Calculated properties

According to HSE06, of the electrons alone, at long wavelengths, KClF₂ (space group #166) has a birefringence magnitude of 0.297 and a refractive index of 1.503.
According to r2SCAN, of the electrons alone, at long wavelengths, TiNF (space group #129) has a birefringence magnitude of 1.156 and a refractive index of 2.818.
At the HSE06, of the electrons alone, at long wavelengths level, Na₆H(CN₂)₂F (space group #164) shows a birefringence magnitude of 0.243 and a refractive index of 1.587.
According to r2SCAN, of the electrons alone, TiC₂N₄ (space group #60) has a birefringence magnitude of 1.170 and a refractive index of 2.651.
At the r2SCAN, of the electrons alone level, Pb₂BrCl₃ (space group #224) shows a birefringence magnitude of 0.000 and a refractive index of 2.123.
At the r2SCAN, of the electrons alone level, PbO (space group Pnma) shows a birefringence magnitude of 0.235 and a refractive index of 2.581. Experiment gives PbO (phase not stated) a size of the birefringence of 0.13 and a refractive index of 2.6 (at 589 nm).
At the r2SCAN, of the electrons alone, at long wavelengths level, RuAsP (space group #14) shows a birefringence magnitude of 0.604 and a refractive index of 4.310.
According to r2SCAN, of the electrons alone, at long wavelengths, ScHgKS₃ (space group #11) has a birefringence magnitude of 0.678 and a refractive index of 2.320.
At the r2SCAN, of the electrons alone, at long wavelengths level, Hg₂As₃I (space group #15) shows a birefringence magnitude of 0.498 and a refractive index of 3.679.
According to r2SCAN, of the electrons alone, at long wavelengths, CsK3Se2 (space group Pn-3m) has a birefringence magnitude of 0.000 and a refractive index of 1.783.
At the r2SCAN, of the electrons alone, at long wavelengths level, TlI₂ (space group #2) shows a birefringence magnitude of 1.775 and a refractive index of 2.880.
At the r2SCAN, of the electrons alone level, r-BN (space group R3m) shows a birefringence magnitude of 0.489 and a refractive index of 1.963. Experiment gives BN (4-coordinated) a refractive index of 2.117 (at 589 nm). Experiment gives BN (hexagonal layered (hBN), P63/mmc) a size of the birefringence of 0.9 (single crystal, at 250 nm, optically negative, imaging spectroscopic ellipsometry).